Simulation summary

Calculations on GeO8Si2Sn (No. 6) with DFT-PBEsol yield a calculated band gap of 2.28 eV. With HSE06@PBE, we obtain for wurtzite ZnTe (P63mc) a calculated band gap of 2.23 eV. Measurements on ZnTe (P63mc) find a band gap of 2.3 eV (nanostructure, micro-photoluminescence of single nanowires at room temperature).